1. wurtzite Zn0.67Mg0.33O with Ca on 8.33% of the cation sites, stress-free, one quasi-random Zn28Mg16Ca4O48 cell: r2SCAN+rVV10 (remark: not checked against measurements) unit-cell parameter a 3.288 Å, c-axis lattice constant 5.160 Å
2. NaCl-type Al₀.₈₃Sc₀.₁₇N with Y substituting 16.7% of the cations, stress-free, one quasi-random Al32Sc8Y8N48 cell: DFT-r2SCAN (remark: not checked against measurements) unit-cell parameter a 4.315 Å
3. C40 niobium disilicide: DFT-PBEsol a-axis lattice constant 4.7688 Å, c lattice constant 6.5731 Å [experiment: a = 4.79, c = 6.583 Å (hexagonal, powder, X-ray diffraction)]
4. Ce-doped polar orthorhombic ZrO₂ (Pca2₁) with Ce on 12.5% of cation sites, (001) film at +2% biaxial strain, one quasi-random Zr28Ce4O64 cell: DFT-PBEsol (remark: not checked against measurements) unit-cell parameter a 5.395 Å, b lattice parameter 5.204 Å, c-axis lattice constant 5.064 Å
5. wurtzite Al₀.₇₅Sc₀.₂₅N with 4.17% Be on the cation sublattice and 4.17% O on the anion sublattice, stress-free, one quasi-random Al34Sc12Be2N46O2 cell: DFT-PBEsol (remark: not checked against measurements) unit-cell parameter a 3.227 Å, c-axis lattice constant 4.958 Å
6. tetragonal lanthanum carbide: DFT-r2SCAN a-axis lattice constant 3.954 Å, c lattice constant 6.576 Å [experiment: a = 3.94, c = 6.572 Å (body-centred tetragonal)]
7. La₂Ni₂Zn (Immm), axes a < b < c: DFT-r2SCAN a-axis lattice constant 4.399 Å, b lattice parameter 5.483 Å, c lattice constant 8.437 Å [experiment: a = 4.381, b = 5.459, c = 8.605 Å (single crystal, single-crystal diffraction, on the paper's own axes)]
8. planar-constrained hexagonal h-Al₀.₇₅Sc₀.₂₅N with 50% of the cations replaced by Ga, stress-free, one quasi-random Ga24Sc12Al12N48 cell: DFT-r2SCAN unit-cell parameter a 3.412 Å, c-axis lattice constant 4.478 Å